Computed values

We ran r2SCAN on K2H2F3(HF2) in C2 and found that its volumetric mass density is 2.32 g/cm^3, its decomposition energy ΔE_d (compound minus competing phases) is 17 meV atom⁻¹ and its cohesive energy is 3.59 eV per atom. As measured, Sm2O3 (Ia-3) has a volume of 16.25 Å³/atom (diffraction). When C-type samarium oxide is calculated with HSE06, the volume is 16.3 A^3/atom. When iron(II) chromate in I4₁md, no. 109 is calculated with r2SCAN+U, the volumetric mass density is 4.92 g/cm^3 and the density of states at the Fermi level is 0.21 per eV per atom. We ran r2SCAN on Pt₂NiSi in Fmmm, no. 69 and found that its volume is 13.3 A^3/atom. When B₇O₉F₃ in R3, no. 146 is calculated with PBE, the volume is 27.6 A^3/atom. As measured, BiSnSbO6 (cubic pyrochlore, Fd-3m) has a band gap of 2.83 eV (powder, UV-vis diffuse reflectance). When BiSnSbO₆ in P312, no. 149 is calculated with HSE06, the computed E_g is 3.45 eV. Experimentally, ZrO2 (monoclinic, P21/c) has a formation enthalpy of -1100.6 kJ/mol (298 K). We ran r2SCAN on ZrO2 in I41/acd and found that its formation energy from the elements is -3.69 eV per atom. We ran HSE06 on NaTmO2 in C2/c (remark: 4f levels left out) and found that its computed E_g is 6.09 eV. In experiments on MgAgSb (I-4c2), the band gap is 0.16 eV (estimate from experiment). When magnesium silver antimonide in F-43m, no. 216 is calculated with r2SCAN, the computed E_g is 0.00 eV. When LiLa2NbO6 in R-3 is calculated with r2SCAN, the net magnetization is 0.00 μB/atom. When B4 magnesium selenide is calculated with G₀W₀@r2SCAN, before the exciton, the computed G0W0 band gap without excitonic effects is 4.63 eV. We ran r2SCAN on CaIrPtB₂ in F222, no. 22 and found that its formation energy from the elements is -0.70 eV per atom. We ran HSE06 on AgCu₂VSe₄ in P-42m, no. 111 and found that its computed E_g is 1.59 eV. When vacancy-ordered double perovskite rubidium hexachloropalladate in Fm-3m, no. 225 is calculated with PBE, the net magnetization is 0.00 μB/atom. Experiment gives Hg2GeSe4 (I-4) a band gap of 1.17 eV (powder, UV-vis diffuse reflectance). When Hg2GeSe4 in I-4 is calculated with r2SCAN+rVV10, the computed E_g (direct) is 0.77 eV. In the lab, K3NaTh2O6 (C2/c) shows a volume of 17.76 Å³/atom (diffraction). When K3NaTh2O6 in C2/c is calculated with r2SCAN, the volume is 17.8 A^3/atom. When Li₄Fe₃RuO₈ in Pm, no. 6 is calculated with r2SCAN+U, the volume is 9.0 A^3/atom. We ran r2SCAN on LiFe₂Ga in I4/mmm, no. 139 and found that its volume is 12.3 A^3/atom. We ran r2SCAN on Ca₂ZrGeN₄ in I-4, no. 82 and found that its formation energy from the elements is -1.11 eV per atom. We ran r2SCAN on TiMnAu in P4/nmm and found that its volumetric mass density is 10.25 g/cm^3, its cohesive energy is 4.12 eV per atom and its density of states at the Fermi level is 0.48 per eV per atom. We ran PBE on CrTi₃N₄ in Pm-3m, no. 221 and found that its volume is 9.4 A^3/atom. When La2MnTiO6 in P21/c is calculated with r2SCAN+U, the computed E_g is 2.22 eV. We ran r2SCAN on LiMg₆MnO₈ in P4/mmm, no. 123 and found that its volume is 9.2 A^3/atom. When Cs₂TeF₆ in P31c, no. 159 is calculated with HSE06, the computed E_g (direct) is 6.01 eV, the volumetric mass density is 4.19 g/cm^3 and the decomposition energy ΔE_d (compound minus competing phases) is -10 meV atom⁻¹.